Zr₂Ta₃Si₄ (space group #14); MACE-MPA-0 (machine-learned potential); mean atomic volume 16.8 Å^3/atom
LaFe₂AsN (space group #63); MACE-MPA-0 (machine-learned potential); mean atomic volume 14.5 Å^3/atom
LaRuIrP₂ (space group #119); HSE; mean atomic volume 17.7 Å^3/atom
PtCo3Al4 (space group Im-3m); GGA-PBEsol; mean atomic volume 12.2 Å^3/atom
Ir₄P₃N₅ (space group #1); SevenNet-l3i5 (machine-learned potential); mean atomic volume 12.2 Å^3/atom
Sc₄InAl (space group #38); GGA-PBEsol; mean atomic volume 21.5 Å^3/atom
BaCa₂MgSn₂O₈ (space group #147); rigid-ion Morse (force field); mean atomic volume 14.8 Å^3/atom
WCr₃Al₂C₂ (space group #156); PET-OMat-S (machine-learned potential); mean atomic volume 11.8 Å^3/atom
La₃Rh₂Ga₃ (space group #189); HSE; mean atomic volume 23.3 Å^3/atom
Mg₂PbGe₃Sn₂Se₈ (space group #12); GGA-PBEsol; mean atomic volume 23.4 Å^3/atom
HfCoSi3 (space group Cmmm); r2SCAN+rVV10; mean atomic volume 14.5 Å^3/atom
WReS₂Se₂ (space group #8); rev-vdW-DF2; mean atomic volume 19.2 Å^3/atom
B-Ta2O5 (space group C2/c); GGA-PBEsol; mean atomic volume 12.0 Å^3/atom [measured: Ta2O5 (Pmmm): volume 12.73 Å³/atom (diffraction)]
NaBH₃ (space group #2); PET-OMAD-S (machine-learned potential); mean atomic volume 9.4 Å^3/atom
LiTlCl₄ (space group #12); r2SCAN+D3(BJ); mean atomic volume 24.0 Å^3/atom
α-strontium monouranate; MACE-MPA-0 (machine-learned potential); mean atomic volume 14.1 Å^3/atom
IrCuAl₂ (space group #67); r²SCAN; mean atomic volume 13.3 Å^3/atom
LaAsP (space group P21/c); GGA-PBEsol; mean atomic volume 23.0 Å^3/atom
SrPb₂Se₃ (space group #71); GGA-PBEsol; mean atomic volume 28.9 Å^3/atom
Sc₆BiO₁₂ (space group #148); MACE-MPA-0 (machine-learned potential); mean atomic volume 12.2 Å^3/atom
Pt₃SSe₃Te₂ (space group #8); GGA-PBEsol; mean atomic volume 21.0 Å^3/atom
BaSr₃Rh₂H₁₀ (space group #25); HSE; mean atomic volume 14.4 Å^3/atom
MgZnHg₂Te₄ (space group #42); PET-OMAD-S (machine-learned potential); mean atomic volume 32.5 Å^3/atom
Gd₃YSc₄O₁₂ (space group #6); HSE; mean atomic volume 12.4 Å^3/atom